Task: estimate the PET-OMat-S (machine-learned potential) result for CuCa₂Ge₂ (space group #12).
Answer: bulk modulus 54 GPa

Q: What does PET-OMat-S+D3(BJ) (machine-learned potential) give for C₃₆H₃₂O₄ (space group #2) (remark: doubtful: the cell isn't fully relaxed)?
A: The volume is 9.1 Å³ per atom.
In experiments on C36H32O4 (P-1), the volume is 9.75 Å³/atom (293 K, diffraction).

Task: estimate the r²SCAN result for MnFe2Si (space group Fm-3m) (+1.5% biaxial strain in the (001) plane) (remark: doubtful: the run may have ended in a false, metastable or unconverged electronic or spin state).
Answer: net magnetic moment 1.37 μB per atom
Experiment gives unstrained MnFe2Si (L21, Fm-3m) a saturation moment per atom of 0.44 μB (spontaneous magnetisation at 4.2 or 5 K).

Task: estimate the DD-r2SCANH result for C6H4Br2O2S (space group Pc).
Answer: calculated band gap 5.58 eV

Q: What does GGA-PBEsol give for CsCdAs3O6 (space group R3)?
A: The formation energy is -1.31 eV per atom.

Q: What does SevenNet-l3i5 (machine-learned potential) give for Cd₄CuIrBa₂ (space group #38)?
A: The volume is 27.0 Å³ per atom.

Q: What does r²SCAN give for FeBi₂TiO₆ (space group #148) (+1.5% biaxial strain in the (0001) plane)?
A: The volume is 12.7 Å³ per atom.

Q: What does r²SCAN give for AlAg₂H₅ (space group #123)?
A: The calculated band gap is 0.00 eV.

Q: What does MACE-MPA-0 (machine-learned potential) give for Pt4Cu3Sn (space group I4/mmm)?
A: The formation energy is -0.27 eV per atom.

Task: estimate the r²SCAN result for Ga₂AlZn₃Hf (space group #1).
Answer: density 7.240 g/cm³, mean distance to the nearest neighbour 2.745 Å, lattice constant a 5.528 Å, lattice constant b 5.672 Å and lattice constant c 9.545 Å

Task: estimate the r²SCAN result for CuBSSe (space group Cc) (-0.8% biaxial strain in the (100) plane).
Answer: volume 15.2 Å³ per atom

Q: What does HSE give for Pd₂CeMgP₂ (space group #164) (on the lattice of MgCeNi2P2)?
A: The calculated band gap is 0.39 eV.

Q: What does GGA-PBEsol give for CrMo₂ZrN₄ (space group #156)?
A: The reflectance at 589 nm is 63.22 %, the refractive index at 589 nm is 2.582, the extinction coefficient at 589 nm is 3.905, the refractive index at 193 nm is 2.375 and the extinction coefficient at 193 nm is 2.006.

Task: estimate the LAK result for C5FeO5 (space group C2/c) (at 0.5 GPa).
Answer: mean electron effective mass 3.42 electron masses

Q: What does HSE06+D3(BJ) give for Nb₃TiS₄Se₄ (space group #156) (at 3 GPa)?
A: The volume is 18.6 Å³ per atom.

Q: What does LDA+U give for KLuTe4 (space group P4/nbm)?
A: The volume is 30.8 Å³ per atom.

Task: estimate the GGA-PBEsol result for Ru₃VNbSi₂ (space group #160).
Answer: formation energy -0.56 eV per atom

Q: What does sX-LDA give for Zn₂Ba₂PAsO (space group #8)?
A: The calculated band gap is 1.28 eV.

Q: What does r²SCAN give for RhCs₂Br₅ (space group #123) (remark: doubtful)?
A: The density of states within about 0.2 eV of the Fermi level is 1.089 states/eV per atom.

Task: estimate the GW (G0W0 from r2SCAN) result for Zn₅Se₄Te (space group #160).
Answer: calculated smallest direct gap 1.742 eV

Q: What does GGA-PBEsol give for Ga₇P₅Sb₂ (space group #160) (+0.75% biaxial strain in the (10-10) plane)?
A: The energy relative to the unstrained cell is 0.809 meV/atom and the mean in-plane stress, positive in tension is 0.947 GPa.

Q: What does PBEsol+D3 give for AlTlPAs (space group #8) (on the lattice of InAlPAs)?
A: The calculated band gap is 0.41 eV.

Task: estimate the PET-OMAD-S (machine-learned potential) result for SrAgAs (space group P-6m2).
Answer: volume 24.5 Å³ per atom
In the lab, SrAgAs (P63/mmc) shows a volume of 24.55 Å³/atom (diffraction).

Q: What does WC give for TcLi₂F₆ (space group #164) (remark: doubtful: the average over energy may be far from the value at the Fermi level itself, and can even change the other way)?
A: The density of states within about 0.2 eV of the Fermi level is 1.791 states/eV per atom.